formula	space group	system	functional	remark	result	observed
Ge2Si3	C2/m	(001) surface, 16.0 Å film, hydrogen-capped	LDA	-	IP 4.84 eV	-
intermetallic CrMo3	Fm-3m	-	PBE	-	compression modulus 255 GPa	-
SnSiGe2	P3m1	(11-20)-oriented surface, H-passivated thin film, t = 6.1 Å	PET-MAD-S 1.6 (machine-learned potential)	-	surface formation energy with respect to the bulk and H2 molecules 0.381 J/m2	-
bismuth(III) telluride (Bi2Te3)	R-3m	-	HSE06@PBE	-	calculated bandgap energy 0.53 eV	band gap = 0.14 eV (rhombohedral, ceramic, 300 K, FTIR optical absorption)
InBNP	R3m	(11-20)-oriented surface, film thickness 10.2 Å	PBE	-	electron affinity 4.44 eV	-
NaSbTe2	R-3m	V_Te^×, supercell size: 28 atoms, reference: pure elements	PBEsol	-	formation energy E_f 1.80 eV	-
GeSi5	P3m1	(11-20)-oriented surface, H-passivated thin film, t = 7.8 Å	PBE	-	z_max − z_min of the non-H nuclei in the slab 5.893 Å; minimum pair distance r_min (H atoms omitted) 2.353 Å	-
MgZn5O6 (magnesium zinc oxide)	C2	-	MACE-MPA-0 (machine-learned potential)	-	V/N 12.4 Å³ per atom	-
Ti2ZrHfGe2Si6	C2	-	PET-OMat-S (machine-learned potential)	-	V/N 15.8 Å³ per atom	-
CdMnTe2 (cadmium manganese telluride)	P3m1	(11-20)-oriented surface, film thickness 4.5 Å	PBE	not the ground state	electron affinity 4.00 eV	-
Al2In3AsSb4	Imm2	-	PBE0@PBE	-	calculated bandgap energy 1.31 eV	-
intermetallic TiNi3Al2	P-3m1	-	MEAM (force field)	-	Hill shear modulus 51.94 GPa; Hill-averaged Young's modulus 141.0 GPa; elastic stiffness coefficient c11 274.5 GPa; elastic stiffness coefficient c12 125.4 GPa; elastic stiffness coefficient c13 90.35 GPa; elastic stiffness coefficient c33 315.6 GPa	-
c-boron nitride	-	(110)-oriented surface, film thickness 7.6 Å	PBEsol	-	calculated bandgap energy 2.37 eV	bulk BN (cubic, F-43m): band gap = 6.0 eV
MgCdZn2S4 (magnesium cadmium zinc sulfide)	R3m	In_Zn (site 2 of 2), sublattice concentration 1/8	PBE	-	a-axis length 4.012 Å; cell parameter along the c axis 39.39 Å; average nearest-neighbor distance at the 4-coordinate dopant site 2.599 Å; ΔV_atom/V_atom 2.798 %	-
NbAlN2Br2	Pm	two-dimensional (2D) nanosheet, N = 2 layers	r²SCAN	doubtful	electron affinity 4.34 eV	-
NbPS	Immm	(001)-oriented surface, film thickness 12.0 Å	r²SCAN	-	D(E) averaged from about 0.2 eV below to about 0.2 eV above EF 0.291 states/eV per atom	-